Simulation summary

Within GGA-PBEsol, post-perovskite CaO3Rh is found to have a net spin moment of 0.2 μB per atom.
A neutral Hf vacancy in Ba2HfMoO6 (Fm-3m) (40-atom cell) was studied in r2SCAN meta-GGA (remark: doubtful), where its density of states N(E) averaged over approximately E_F ± 0.4 eV equals 0.130 states/eV per atom, its spin polarization ratio near the Fermi energy equals 79.75 %, its net magnetic moment of the simulation cell (spin only) equals 3.999 Bohr magnetons and its largest local magnetic moment (spin contribution) equals 0.884 Bohr magnetons.
Within DFT-LDA, Bi on the Sn site (BiSn) (site 1 of 3) in Ir5Sn7 (I4mm) (1 out of 21) (remark: doubtful: it includes the strain energy of another functional's geometry) is found to have a ΔE_sub of 0.7 eV.
Al2CoCuRu2 (P4/mmm) was studied in MACE-MPA-0 (machine-learned potential), where its enthalpy of formation equals -0.2 eV atom⁻¹.
Within SevenNet-l3i5 (machine-learned potential), BaIrO6Sc (P312) is found to have a lowest ω_opt(Γ) (< 0 if imaginary) of 75.83 cm-1.
Within GGA-PBEsol, a neutral vacancy on the Ta sublattice (VTa) in Ni4RhTa (F-43m) (24-site supercell) is found to have a density of states N(E) averaged over approximately E_F ± 0.4 eV of 1.518 states/eV per atom, a net magnetic moment of the simulation cell (spin only) of 0.011 Bohr magnetons and a largest local magnetic moment (spin contribution) of 0.001 Bohr magnetons.
Al2Ca4N (1 1 0) (I4_1/amd) (t_film = 5.1 Å) was studied in r2SCAN meta-GGA, where its density of states N(E) averaged over approximately E_F ± 0.2 eV equals 0.636 states/eV per atom.
Within HISS, BiCaCu (0 1 0) (Pnma) (t_film = 11.5 Å) (remark: doubtful: it includes the strain energy of another functional's geometry) is found to have a surface formation energy of 0.7 J/m².
AuCoSn4 (1 0 1) (P4/mmm) (t_film = 14.8 Å) was studied in r2SCAN meta-GGA, where its mean nearest-neighbour distance equals 2.688 Å, its slab thickness between the outermost nuclei equals 13.10 Å and its minimum nearest-neighbour distance equals 2.558 Å.
Cu2Pt3 (R-3m) was studied in r2SCAN meta-GGA, where its volume equals 14 Å³/atom.
Within GGA-PBEsol, a neutral vacancy on the vanadium sublattice (v_V) (site 2 of 5) in IrMoV14 (P4/mmm) (32-site supercell) is found to have a density of states N(E) averaged over approximately E_F ± 0.4 eV of 1.239 states/eV per atom.
In on the Sn site (InSn) (next to 6 S) in S2SnTe2Zr (P3m1) (1 out of 8) was studied in DFT-LDA, where its density of states N(E) averaged over approximately E_F ± 0.4 eV equals 0.330 states/eV per atom.
Within optB88-vdW, Hf2NbS10Zr2 (P-3m1) is found to have a density of states N(E) averaged over approximately E_F ± 0.4 eV of 0.195 states/eV per atom.
Experiment gives undoped CaMoO4 (I41/a) a band gap of 4.76 eV (single crystal, optical absorption edge). Sn on the Ca site (SnCa) in scheelite-type CaMoO4 (1 out of 4) was studied in r2SCAN meta-GGA, where its calculated widest gap in the density of states around E_F equals 2.340 eV and its calculated HOMO-LUMO gap equals 2.340 eV.
A neutral Br interstitial (Br_i) in Br2Cs2I4Nb (I4/mmm) (vs. pure elements, 36 atoms/cell) was studied in r2SCAN meta-GGA, where its formation energy E_f equals 0.0 eV.
As4AuLa2Pd3 (C222) was studied in GGA-PBEsol, where its density of states N(E) averaged over approximately E_F ± 0.4 eV equals 0.367 states/eV per atom.